First-principles data

1. tungsten triselenide (WSe3) (P6/mmm, hexagonal): r2SCAN volume 32.2 Å³ per atom
2. B2 CoFe (Pm-3m), +1% uniaxial strain along [111]: PET-OMat-S (machine-learned potential) volume 11.5 Å³ per atom [expt.: unstrained CoFe (Pm-3m): volume 11.66 Å³/atom (diffraction)]
3. K2OsCl4Br2 (Imm2, orthorhombic): MACE-MPA-0 (machine-learned potential) (remark: without LO-TO splitting) highest zone-center phonon frequency 307 cm⁻¹
4. willemite-II Si3N4 (I-43d): PBE+D4 (remark: doubtful: it includes the strain energy of another functional's geometry) energy relative to the P31c structure 62.05 meV/atom
5. VCo2Sn (Fm-3m, cubic): PBEsol volume 13.1 Å³ per atom [expt.: volume 13.37 Å³/atom (diffraction)]
6. Cu2Al2SbPCl2 (C2, monoclinic): HSE06 theoretical smallest direct gap 2.312 eV
7. Ba2ScRuO6 (Fm-3m, cubic): MACE-MPA-0 (machine-learned potential) volume 13.9 Å³ per atom
8. zinc-blende ZnS (F-43m): HSE06 theoretical band gap 2.93 eV [expt.: band gap 3.6 eV (sphalerite)]
9. sylvanite (AuAgTe4), +1.5% uniaxial strain along [010]: r2SCAN lowest optical phonon at the zone centre (negative if imaginary) 41.68 cm⁻¹
10. ordered Zr0.5Ti0.5GeSi (P2, monoclinic), +0.5% biaxial strain in the (001) plane: r2SCAN volume 16.3 Å³ per atom
11. HfNbO4 (Pc, monoclinic): r2SCAN density of states within about 0.4 eV of the Fermi level 0.394 states/eV per atom
12. Ta3WC4 (C2/c): RPBE theoretical band gap 0.00 eV
13. Ba2ZnSb2 (Ibam, orthorhombic), -1% biaxial strain in the (001) plane: PBE volume 35.5 Å³ per atom [expt.: unstrained Ba2ZnSb2 (Ibam): volume 35.37 Å³/atom (200 K, diffraction)]
14. orthorhombic Ca2Si (Pnma), -1% uniaxial strain along [010]: SevenNet-0+D3(BJ) (machine-learned potential) energy relative to the unstrained cell 0.258 meV/atom, uniaxial stress, positive in tension -0.315 GPa
15. PbAl2SnO6 (Fm-3m, cubic): PBEsol density of states within about 0.2 eV of the Fermi level 0.455 states/eV per atom
16. ordered BaZr0.5Ti0.5O3 (Pmm2, orthorhombic), +0.75% uniaxial strain along [001]: r2SCAN volume 14.1 Å³ per atom
17. GeTiO3 (P4mm): LDA theoretical band gap 1.50 eV
18. ordered In0.5Ga0.5 (Pm-3m, cubic): RPBE volume 25.0 Å³ per atom
19. NbTi3Si3Ge (Pm), +1% uniaxial strain along [100]: PET-OMAD-S (machine-learned potential) volume 14.9 Å³ per atom
20. Pb2TiSnO6 (Pmm2, orthorhombic), -2.4% biaxial strain in the (001) plane: PBEsol strain normal to the (001) plane 6.315 %
21. ordered Sc0.5In0.5N (P4/mmm, tetragonal): PBEsol shear modulus (Hill average) 120.8 GPa, Young's modulus (Hill average) 300.1 GPa, elastic constant C11 381.7 GPa, elastic constant C12 83.45 GPa, elastic constant C13 127.1 GPa
22. antifluorite magnesium plumbide, +1.5% biaxial strain in the (001) plane: EAM (force field) (remark: without LO-TO splitting) highest zone-center phonon frequency 168 cm⁻¹
23. HfWTi2O8 (Cm, monoclinic): MACE-MPA-0 (machine-learned potential) volume 13.6 Å³ per atom
24. GeCSi6 (R3, rhombohedral), -3% biaxial strain in the (0001) plane: r2SCAN theoretical band gap 0.00 eV
25. TiVPb3 (Cmce, orthorhombic): PBE lattice constant a 6.171 Å, lattice constant b 20.68 Å, lattice constant c 7.097 Å
26. ordered Ba0.5Sr0.5O (R-3m, rhombohedral), -4.5% biaxial strain in the (0001) plane: GW (G₀W₀@PBE) theoretical smallest direct gap 3.808 eV
27. LaAl2 (P6/mmm): LDA volume 23.0 Å³ per atom
28. ordered Mg0.5Zn0.5SiN2 (Pc, monoclinic): HSE06@PBE theoretical band gap 4.78 eV
29. TiTaW6 (Pmmm, orthorhombic): PBEsol formation energy -0.08 eV per atom
30. hafnium nitride (HfN) (P-6m2, hexagonal): PET-OMAD-S (machine-learned potential) formation energy -1.59 eV per atom [expt.: HfN (B1, Fm-3m): formation enthalpy -88.2 kcal/mol (298 K)]
31. ordered Sn1.25Ge0.75Pb (P3m1, trigonal): MACE-MPA-0 (machine-learned potential) formation energy 0.19 eV per atom
32. arsenic triiodide (AsI3) (R-3, rhombohedral): MACE-MPA-0+D3(BJ) (machine-learned potential) volume 35.6 Å³ per atom [expt.: volume 40.19 Å³/atom (diffraction)]